First-principles data

| Crystal | Symmetry | Case | experiment | Method | Result |
|---|---|---|---|---|---|
| Sc2Sb | #129 | - | - | r2SCAN | D_calc 5.04 g cm⁻³; E_compound − E_competing phases -31 meV atom⁻¹; E_coh per atom 4.42 eV per atom; N(E_F) 0.62 per eV per atom |
| Al2AsP | I-42d | - | - | r2SCAN+rVV10 | D_calc 3.08 g cm⁻³; E_compound − E_competing phases 3 meV atom⁻¹; E_coh per atom 4.19 eV per atom |
| (BrOF2)(AsF6) | Pna21 | - | - | r2SCAN+rVV10 | net magnetization 0.0 μB per atom |
| Ni2PdP | #63 | - | - | the RPA on the bulk modulus (on r2SCAN's orbitals) | bulk modulus K calculated within the RPA 194 GPa |
| Mn3Sn | #225 | - | Mn3Sn (P63/mmc): ordered moment 2.54 μB (single crystal, for Mn, single-crystal neutron diffraction at 300 K) | r2SCAN | largest atomic magnetic moment 3.98 Bohr magnetons; magnetisation μ_0M 0.60 T; modulus of the electron spin polarization P(E_F) 56 %; lowest energy among non-FM spin configurations, referenced to FM -154 meV per magnetic atom |
| CaY2Se4 | #10 | - | - | r2SCAN | mean atomic volume 28 A^3/atom |
| ramsdellite TiO2 | Pnma | - | volume 11.43 Å³/atom (diffraction) | HSE06 | mean atomic volume 11 A^3/atom |
| CaAsP2 | #2 | - | - | r2SCAN | bulk elastic modulus 51 GPa |
| Mg2Pt3Sn2 | #160 | - | - | r2SCAN | computed energy gap 0.0 eV |
| LaY2Pt | #62 | - | - | r2SCAN | bulk elastic modulus 50 GPa |
| MgHfCu4 | #216 | - | - | derived from VASP (r2SCAN) and from the RPA on formation and cohesion (on r2SCAN's orbitals) | abs(ΔE_f(RPA) − ΔE_f(DFT)) 0.03 eV per atom |
| BaCu4VO(PO4)4 | #90 | - | - | r2SCAN+U+rVV10 | bulk elastic modulus 85 GPa |
| Ba2SrThTe7 | #44 | - | - | HSE06 | E_form -1.5 eV per atom |
| ZnSeO4 (zinc selenate) | #216 | - | - | HSE06 | computed energy gap 4.9 eV |
| AgPtO2 | #10 | - | - | HSE06 | computed minimum direct band gap 1.93 eV |
| Fe3C-type Pt3Si | - | (010) surface plane | - | r2SCAN | workfunction 5.2 eV |